Simulation summary

formula	symmetry	system	theory	result	experimental value
FeSi	P21/c, No. 14	(10-4) surface	r²SCAN	surface formation energy 2.06 J m-2	-
LiSiBO4	R3, No. 146	-	r²SCAN	bulk elastic modulus 134 GPa	-
Sc2O2Te	P63/mmc, No. 194	-	r2SCAN+rVV10	magnetic moment 0.00 Bohr magnetons per atom	-
NaFeO2	P3121, No. 152	-	HSE	volume per atom 13.4 Å³/atom	NaFeO2 (Pna21): volume = 13.60 Å³/atom (diffraction)
Co6Al19	C2/m, No. 12	(310) surface, non-spin-polarized	r²SCAN	WF 4.43 eV	-
Co4NiPt3	I4/mmm, No. 139	double counting: fixed, bands: r2scan, kelvin: 600	r2SCAN+DMFT at 600 K with a fixed double counting, paramagnetic	DMFT bandgap E_g in the PM phase 0.0 eV; largest long-lived local moment along one axis in paramagnetic DMFT 0.90 Bohr magnetons; maximum DMFT instantaneous local moment √⟨m_z²⟩ 1.66 Bohr magnetons	-
ZnGeF4	R-3m, No. 166	-	r²SCAN	density ρ 4.41 g/cm3; signed distance to the hull of all other phases (positive above) 99 meV per atom; cohesive energy per atom 3.80 eV/atom	-
TaReB4	Pmma, No. 51	-	r²SCAN	density ρ 11.76 g/cm3; cohesive energy per atom 7.15 eV/atom; density of states at the Fermi energy 0.155 per eV per atom	-
Th4Mn2Ni8Be3Si3As4N4	I4/mmm, No. 139	-	r²SCAN	formation enthalpy -0.94 eV/atom	-
GeNbO4	I41md, No. 109	(301) surface	r²SCAN	surface formation energy 0.57 J m-2	-
wolframite-type ScNbO4	-	-	r²SCAN	magnetic moment 0.00 Bohr magnetons per atom	-
Cr2SnGe	I4/mmm, No. 139	-	r²SCAN	max. atomic moment 3.06 Bohr magnetons; net magnetization 0.00 T; modulus of the electron spin polarization P(E_F) 0.00 %; energy of the lowest non-ferromagnetic order relative to the ferromagnetic state -323 meV per magnetic atom	-